* ordered SrSe0.8Te0.2 (No. 71): AM05 formation energy per atom -1.95 eV/atom
* CdIn2SiAs4 (I-42m): r²SCAN formation energy per atom -0.30 eV/atom
* Ti3W5 (Pmm2): PBEsol (remark: without LO-TO splitting) highest phonon wavenumber at q = 0 (without LO–TO splitting) 331 cm-1
* FeNbSb half-Heusler: PET-MAD-S 1.6 (machine-learned potential) volume 17.4 Å³ per atom
* HfTiSi (P-62m): PET-OMat-S (machine-learned potential) (remark: without LO-TO splitting) highest phonon wavenumber at q = 0 (without LO–TO splitting) 433 cm-1
* VSnS2Se2 (P-3m1): rVV10 volume 22.5 Å³ per atom
* Al2V6C (No. 71): LDA (remark: doubtful: it includes the strain energy of another functional's geometry) formation energy per atom -0.28 eV/atom
* ordered CsCl0.2I0.8 (No. 71): DD-RSH-CAM+SOC computed E_gap 6.37 eV
* SO2 (No. 41), at 3 gigapascals: BEEF-vdW (remark: without LO-TO splitting) highest phonon wavenumber at q = 0 (without LO–TO splitting) 1243 cm-1; vs experiment: SO2 (Aea2) at ambient pressure: highest zone-centre phonon = 1322 cm⁻¹ (infrared absorption)
* Zn4BiTeSBr (I-4m2): rVV10 formation energy per atom -0.26 eV/atom
* TiSc2N3 (No. 164), in the unit cell of Sc2HfN3: r²SCAN bulk resistivity at room temperature 45.5 μΩ·cm
* MgO (No. 225): PBEsol computed E_gap 4.63 eV; vs experiment: band gap = 7.7 eV (direct, optical)
* TaMgN2 (No. 166): r²SCAN (remark: without LO-TO splitting) highest phonon wavenumber at q = 0 (without LO–TO splitting) 700 cm-1
* TiMgO3 (No. 63): LDA formation energy per atom -3.26 eV/atom; vs experiment: TiMgO3 (R-3): formation enthalpy = -1571.8 kJ/mol, or -3.2581 eV/atom (298 K)
* Cd3Sb2 (P-3m1): r²SCAN density of states N(E) averaged over approximately E_F ± 0.2 eV 0.280 states/eV per atom, free-carrier plasma energy averaged over all directions 3.740 eV, Drude plasma frequency for light polarized in the basal plane 3.994 eV, ω_p ∥ c 3.171 eV, orientationally averaged ρλ figure of merit 27.84 10⁻¹⁶ Ω m², in-plane ρλ product 24.56 10⁻¹⁶ Ω m²
* ordered Ba0.2Sr0.8Te (No. 12): AM05 direction-averaged hole mass m_h (harmonic mean) 0.340 m0
* TiRb2Cl2I4 (No. 12): r²SCAN average Ti-site bond length (2 nearest neighbors) 2.310 Å
* Al2CuNiPt2Ti2 (No. 115): HSE06 lowest optical phonon frequency at Γ (imaginary shown as negative) 30.32 cm-1
* Fe5Hf (No. 216): PBEsol+SOC density of states N(E) averaged over approximately E_F ± 0.2 eV 0.754 states/eV per atom, maximum spin magnetic moment on a single atom 2.850 Bohr magnetons, largest single-atom μ_orb (magnitude) 0.063 Bohr magnetons
* BiSn3Al2Au4Sb2 (No. 121), in the unit cell of Au4In2Sn3BiSb2: r²SCAN lowest optical phonon frequency at Γ (imaginary shown as negative) 25.45 cm-1
* AgAu2Mo (No. 123): HSE06 computed E_gap 0.00 eV
* D03 LaMg3: r²SCAN lowest optical phonon frequency at Γ (imaginary shown as negative) 169.9 cm-1
* Ni4CaO8 (No. 166), biaxially strained by +0.5% in the (0001) plane: HSE06 computed E_gap 1.49 eV
* VCsOBr3Cl (No. 1): PBEsol Voigt–Reuss–Hill shear modulus 3.82 GPa, polycrystalline Young's modulus (Hill) 9.90 GPa, max. Γ phonon freq. (computed cell) 1046 cm-1, ΔE_mix vs. C2 CsVOCl4 and C2 CsVOBr4 -0.100 meV/atom, ν_VRH 0.296, polycrystalline P-wave velocity 1.872 km/s